We ran GW (G0W0 from PBEsol) on zinc-blende SeZn (F-43m) (+0.5% isotropic strain within the (001) plane) and found that its theoretical direct band gap is 2.011 eV. Experiment gives unstrained SeZn (cubic, F-43m) a band gap of 2.67 eV (300 K).
When a 2D sheet of molybdenum selenide (MoSe2) is calculated with PBE0@PBE, the theoretical direct band gap is 2.735 eV.
We ran HSE06@PBE on defect chalcopyrite ZnGa2Se4 (I-4) (+0.75% shear strain between [110] and [001]) and found that its theoretical direct band gap is 2.352 eV. Experimentally, unstrained ZnGa2Se4 (defect chalcopyrite, I-4) has a band gap of 2.2 eV (298 K, approximate).
When zinc telluride (ZnTe) (P6422) (+2.25% isotropic strain within the (0001) plane) is calculated with HSE06@PBE, the theoretical direct band gap is 0.839 eV. As measured, unstrained ZnTe (F-43m) has a band gap of 2.3 eV (300 K).
When aluminum tantalum oxide (AlTaO4) (Cmc21) (+0.75% isotropic strain within the (001) plane) is calculated with vdW-DF-C09, the theoretical direct band gap is 3.090 eV.
When trigonal Te (P3221) is calculated with PBE, the theoretical direct band gap is 0.173 eV. Experiment gives it a band gap of 0.34 eV (300 K).
When Ge3SiO8 (Cmmm) (+2% biaxial strain in the (001) plane) is calculated with HSE06@PBE, the theoretical direct band gap is 3.936 eV.
When Mg4Se3Te (P3m1) is calculated with PBEsol+D3, the theoretical direct band gap is 1.476 eV.
We ran HSE06@PBE on indium gallium aluminum oxide (InGa2AlO6) (R3) and found that its theoretical direct band gap is 4.814 eV.
We ran mBJ on gallium aluminum tin oxide (Ga2Al2SnO8) (C2/m) and found that its theoretical direct band gap is 4.522 eV.
We ran optB86b-vdW on BaCaHf2O6 (I-42m) (on the lattice of SrCaHf2O6) and found that its theoretical direct band gap is 4.264 eV.
When tungsten molybdenum telluride (WMoTe4) (P-6m2) is calculated with HSE06@PBE, the theoretical direct band gap is 1.426 eV.
When cubic perovskite CsCdBr3 (Pm-3m) is calculated with r2SCAN, the theoretical direct band gap is 1.752 eV. Experimentally, CsCdBr3 (P63/mmc) has an optical gap of 4.1 eV (experimental value quoted from earlier work).
We ran PBE on hafnium titanium tin sulfide (HfTiSn2S8) (C2/m) (applied [100]–[010] shear of +1.5%) (remark: doubtful: the gap is so narrow that the bands may be crossed or inverted) and found that its theoretical direct band gap is 0.116 eV.
When NaCuH2S2 (Pccm) is calculated with HSE03, the theoretical direct band gap is 2.804 eV.
When Al4As3Sb (P-43m) (+2.25% isotropic strain within the (001) plane) is calculated with PBE, the theoretical direct band gap is 0.567 eV.
When Ge2N4Sn (P21/m) (-1% isotropic strain within the (100) plane) is calculated with PBE0@PBE, the theoretical direct band gap is 3.306 eV.
We ran HSE06@PBE on indium gold sulfide (InAuS3) (C2/c) (+1.2% isotropic strain within the (100) plane) and found that its theoretical direct band gap is 1.395 eV.
We ran PBE0 on GeSeSnTe (P4mm) (uniaxial [100] strain of +3%, laterally clamped) (remark: doubtful: the step to a band edge, which was taken from another method's bands, may not hold here) and found that its theoretical direct band gap is 0.826 eV.
We ran PBE0@PBE on indium gallium aluminum oxide (InGaAl2O6) (R3) (+2.4% isotropic strain within the (0001) plane) and found that its theoretical direct band gap is 4.996 eV.
We ran GW (G0W0 from PBEsol) on HfZr2TiO8 (P-4m2) and found that its theoretical direct band gap is 3.966 eV.
When a sheet of AgNbCl6 is calculated with HSE06@PBE, the theoretical direct band gap is 3.160 eV.
When N2SiZn (R-3m) is calculated with PBE, the theoretical direct band gap is 2.867 eV.
When Cd3S2Se (Cm) is calculated with HSE06@PBE, the theoretical direct band gap is 1.787 eV.
We ran GLLB-SC on gallium aluminum nitride (GaAl2N3) (P3m1) (-3% isotropic strain within the (0001) plane) and found that its theoretical direct band gap is 4.482 eV. Experiment gives GaAl2N3 (alloy, P63mc) a band gap of 4.87 eV (film, optical transmittance and reflectance).
When indium gallium aluminum nitride (InGaAl2N4) (P-42m) is calculated with HSE06@PBE, the theoretical direct band gap is 2.922 eV.
When NaYAsBr (R3m) is calculated with GW (G0W0 from PBE), the theoretical direct band gap is 3.052 eV.
We ran LAK on lead scandium tantalum oxide (Pb2ScTaO6) (P4/mmm) (at a pressure of 8 GPa) and found that its theoretical direct band gap is 2.646 eV.
We ran r2SCAN on a sheet of SnSeTe (remark: doubtful: the gap is so narrow that the bands may be crossed or inverted) and found that its theoretical direct band gap is 0.773 eV.
When Mo3S2Se6W (Cm) (-4.5% isotropic strain within the (100) plane) is calculated with GLLB-SC, the theoretical direct band gap is 1.527 eV.
We ran HSE06@PBE on a sheet of PbBi2Se4 (+3% uniaxial strain in its plane, at right angles to a shortest lattice vector, other dimensions held) and found that its theoretical direct band gap is 1.520 eV.
We ran rev-vdW-DF2 on Ga3InSSe3 (P3m1) (-1% isotropic strain within the (0001) plane) and found that its theoretical direct band gap is 0.653 eV.